We ran HSE06 on Ge5SiSn4 (Cm) and found that its volume is 27.1 Å³/atom. When AsRhTi (F-43m) is calculated with SCAN, the volume is 16.4 Å³/atom. As measured, AsRhTi (Pnma) has a volume of 14.88 Å³/atom (diffraction). When AlIn3P2Sb2 (Pmm2) (with the lattice vectors of In3AlAs2Sb2) is calculated with PET-OMat-S+D3(BJ) (machine-learned potential) (remark: without LO-TO splitting), the highest zone-center phonon frequency is 332 cm-1. When Ba2MgCaSe4 (P2/m) is calculated with r2SCAN+D3(BJ), the volume is 29.1 Å³/atom. When AcH6Rh (R-3m) (-3% biaxial strain parallel to (0001)) is calculated with PET-OMat-S+D3(BJ) (machine-learned potential) (remark: without LO-TO splitting), the highest zone-center phonon frequency is 1975 cm-1. When H4Hf2S3Se (Cm) is calculated with TASK (remark: doubtful), the mean electron effective mass is 0.67 m_e. We ran LDA on Cs2TlTaSe4 (I-42m) and found that its volume is 33.6 Å³/atom. We ran optB86b-vdW on AsSeSn2 (R-3m) and found that its formation energy is -0.26 eV/atom.